First-principles data

Compound & Space group & Theory & Remark & Cell volume per atom [A^3/atom] & experiment \\
\hline
Y$_{2}$Zr$_{2}$O$_{7}$ & C2/m, monoclinic & r²SCAN+D3(BJ)-ATM & - & 16.2 & - \\
Ti$_{5}$Ge & Cmmm, orthorhombic & PET-OMAD-S (machine-learned potential) & - & 15.9 & - \\
Cs2InCl5 & I4mm & PET-OMat-S+D3(BJ) (machine-learned potential) & - & 36.2 & - \\
Cs$_{2}$CuBrCl$_{6}$ & I4/mmm, tetragonal & DFT (PBEsol) & - & 29.1 & - \\
Al$_{5}$In$_{3}$Sb$_{4}$As$_{4}$ & Cm, monoclinic & SevenNet-l3i5+D3(BJ) (machine-learned potential) & - & 28.1 & - \\
MgCd2CuO4 & Cmmm & SevenNet-0 (machine-learned potential) & - & 12.2 & - \\
CaAg2Zn2 & I4/mmm & PET-MAD-S 1.6 (machine-learned potential) & - & 20.3 & - \\
RaPtBr$_{3}$Cl$_{3}$ & Cm, monoclinic & DFT (r2SCAN) & - & 30.0 & - \\
Ni$_{2}$GaGe$_{2}$ & Pmmn, orthorhombic & r²SCAN+rVV10 & - & 13.8 & - \\
KAuC$_{2}$ & P4$_{2}$/mmc, tetragonal & SevenNet-0 (machine-learned potential) & - & 26.7 & - \\
Pb$_{4}$SnS$_{3}$Se$_{2}$ & Cm, monoclinic & DFT (r2SCAN) & - & 27.6 & - \\
CsMgInAs$_{2}$ & C2/m, monoclinic & DFT (r2SCAN) & - & 32.6 & - \\
Cd2Ta2O7 & Fd-3m & MACE-MPA-0+D3(BJ) (machine-learned potential) & - & 13.0 & volume = 12.71 Å³/atom (diffraction) \\
cotunnite-type MnF2 & Pnma & r²SCAN+rVV10 & not the ground state & 10.5 & MnF2 (P42/mnm): volume = 13.11 Å³/atom (diffraction) \\
MgZnHg2STe3 & Pm & hybrid DFT (HSE06) & - & 30.6 & - \\
BaHfWN$_{4}$ & P2$_{1}$/m, monoclinic & DFT (PBEsol) & - & 16.5 & - \\
CsTlO$_{2}$ & C2/m, monoclinic & DFT (r2SCAN) & - & 18.4 & - \\
Co$_{2}$Ir$_{3}$Al$_{5}$ & C2/m, monoclinic & DFT (PBEsol) & - & 12.6 & - \\
CaCuSn & P4/nmm, tetragonal & DFT (r2SCAN) & - & 23.2 & - \\
Mg$_{3}$Pd$_{2}$Au$_{4}$Zn$_{3}$ & Imm2, orthorhombic & DFT (r2SCAN) & - & 15.8 & - \\
Sc$_{3}$AsSe$_{2}$ & C2/m, monoclinic & BEEF-vdW & - & 20.9 & - \\
CsRbMg$_{4}$Hg$_{4}$As$_{6}$ & Fmmm, orthorhombic & PET-MAD-S 1.6 (machine-learned potential) & - & 26.9 & - \\
CuAgZnSiS$_{4}$ & I$\bar{4}$, tetragonal & DFT (PBEsol) & - & 18.8 & - \\
MoAlCu$_{4}$ & C2, monoclinic & hybrid DFT (HSE06) & doubtful & 13.2 & - \\
Mg$_{2}$LaPt & Cmcm, orthorhombic & PET-OMAD-S (machine-learned potential) & - & 23.0 & - \\
Sc6BiO12 & R-3 & DFT (PBEsol) & - & 11.6 & - \\
Cs$_{2}$CoSe$_{2}$F & P$\bar{3}$m1, trigonal & PET-OMat-S (machine-learned potential) & - & 25.2 & - \\
Sr$_{3}$PdCu & P2$_{1}$/m, monoclinic & r²SCAN+rVV10 & - & 32.6 & - \\
Y$_{2}$InSn$_{2}$ & P4/mbm, tetragonal & DFT (PBEsol) & - & 26.0 & - \\
Ni$_{2}$HfSi & Pmma, orthorhombic & DFT (PBEsol) & - & 13.2 & - \\
Ba$_{2}$WO$_{3}$F$_{4}$ & Cc, monoclinic & PET-OMAD-S (machine-learned potential) & - & 15.6 & volume = 15.59 Å³/atom (diffraction) \\
ZnGa$_{2}$PoTe$_{3}$ & Cm, monoclinic & DFT (PBEsol) & - & 30.2 & - \\